Computed values

rutile (titanium(IV) oxide), (110) surface plane, slab thickness = 13.0 Å; PBEsol+U; ionisation energy 7.3 eV [experimental value: ionisation energy = 8.2 eV ((110) face)]